Computed values

CdAs2 (I4122), -1.5% biaxial strain in the (110) plane; HSE06 hybrid DFT (remark: without LO-TO splitting); maximum zone-center phonon frequency (no LO-TO splitting) 268 cm^-1
YPd2Al3 (P6/mmm); DFT (PBEsol); elastic stiffness coefficient c33 262.6 GPa; elastic stiffness coefficient c44 72.14 GPa; directionally averaged bare plasma frequency 5.236 eV; Drude plasma frequency for light polarized in the basal plane 5.089 eV; Drude plasma energy ħω_p along the c axis 5.519 eV; mean ρ0 × λ over crystal directions 12.74 10⁻¹⁶ Ω m²
BaLaZn2Si2 (P-3m1), +2% biaxial strain in the (0001) plane, other dimensions held; DFT-LDA; DOS within ~0.2 eV of EF 0.615 states/eV per atom
TaAu (Cmme); DFT (PBEsol); lowest zone-centre optic mode frequency (negative when imaginary) 46.26 cm^-1; electron-phonon coupling strength λ 0.563; mean free path of electrons at room temperature 6.747 nm
AlB3AsSb3 (Pmm2); rMGGAC; theoretical bandgap energy 1.0 eV
Ba2PtZnN (P4/mmm); DFT (PBEsol); theoretical bandgap energy 0.0 eV
ZnSnBi2 (R3m); PET-MAD-S 1.6 (machine-learned potential) (remark: without LO-TO splitting); maximum zone-center phonon frequency (no LO-TO splitting) 177 cm^-1
Li2BaAsP (I4mm); M11; theoretical direct gap Eg,dir 5.193 eV
In3Ga2As4Sb (R3m); r2SCAN meta-GGA; unit cell dimension a 4.258 Å; c 52.48 Å; ρ 5.473 g/cm3; avg. NN distance rNN 2.557 Å
MgSn4SeTe4 (I4mm); r2SCAN meta-GGA; ρ 5.952 g/cm3; avg. NN distance rNN 3.004 Å; unit cell dimension a 4.423 Å; c 31.05 Å; ⟨dNN⟩ (Mg site, 6-fold coordination) 3.073 Å
BAs (R-3m), on the lattice of BP; HSE06 hybrid DFT; theoretical bandgap energy 1.0 eV [experimental value: unstrained BAs (zincblende, F-43m): band gap 1.83 eV (single crystal, UV-Vis transmission)]
Ba2Ag (P-3m1); HISS+SOC; lowest zone-centre optic mode frequency (negative when imaginary) 52.39 cm^-1